tetragonal Br2 Cl1 In1 Mg1 in P4/mmm, #123, uniaxially strained by +3% along [110], zero transverse strain; r²SCAN; energy relative to the unstrained cell 3.751 meV/atom; uniaxial stress, positive in tension 1.397 GPa
Al3B3P4As2 in P3m1; r²SCAN; volume 16.7 Å³/atom
ZrTi2O6 in Cm, at 7.5 GPa; PBEsol; volume 11.0 Å³/atom
orthorhombic aluminum indium nitride (AlIn2N3) in Imm2, #44; DD-RSH-CAM; theoretical band gap 1.61 eV
tetragonal As1 La2 Nb1 O8 in I-4m2, #119, biaxial ε∥ = -1%, (100) plane; BEEF-vdW; energy relative to the unstrained cell 2.798 meV/atom; mean in-plane stress, positive in tension -2.568 GPa
hexagonal barium aluminate in P6_322, #182, +1.5% [1-100] uniaxial strain; rigid-ion Morse (force field); energy relative to the unstrained cell 0.690 meV/atom; uniaxial stress, positive in tension 0.986 GPa
trigonal Pb2 Se2 Sn1 Te1 in P-3m1, #164, under biaxial strain of +4.5% in the (10-10) plane, other dimensions fixed; r²SCAN; energy relative to the unstrained cell 38.98 meV/atom; mean in-plane stress, positive in tension 4.105 GPa
L10 FePt in P4/mmm; r²SCAN+SOC; net moment 1.77 μB/atom; vs experimental value: net moment = 1.7 μB/atom
O3-sodium cobalt oxide in R-3m, #166, biaxial ε∥ = +2%, (0001) plane; PBEsol (remark: doubtful); strain normal to the (0001) plane -1.252 %
RbLiCdO2 in C2/m, +2% biaxial strain in the (001) plane; PBEsol; theoretical band gap 1.26 eV
cubic tantalum in Im-3m, #229; r²SCAN; volume 18.1 Å³/atom; vs experimental value: volume = 18.01 Å³/atom (diffraction)
tetragonal intermetallic Zr4TiCu in P4/mmm, #123; r²SCAN; density 6.496 g/cm³; mean distance to the nearest neighbour 2.944 Å; lattice constant a 3.168 Å; lattice constant c 12.13 Å; mean distance from the Cu site to its 12 nearest neighbours 2.951 Å
hexagonal nickel indium germanide (Ni3In2Ge) in P6/mmm, #191, biaxial ε∥ = -0.8%, (11-20) plane; PBEsol; volume 15.7 Å³/atom
orthorhombic Al1 Cl2 In1 O2 in Pmm2, #25; LDA; hole mass (harmonic mean over directions) 1.317 m_e; shear modulus (Hill average) 32.41 GPa; Young's modulus (Hill average) 79.85 GPa; Poisson's ratio (Hill average) 0.232
rhombohedral indium aluminum arsenide (In3Al4As7) in R3m, #160; SOGGA11; theoretical band gap 0.67 eV
tetragonal Ag1 As1 Cu2 Te4 in I-42m, #121; PET-OMat-S (machine-learned potential); lowest optical phonon at the zone centre (negative if imaginary) 39.26 cm⁻¹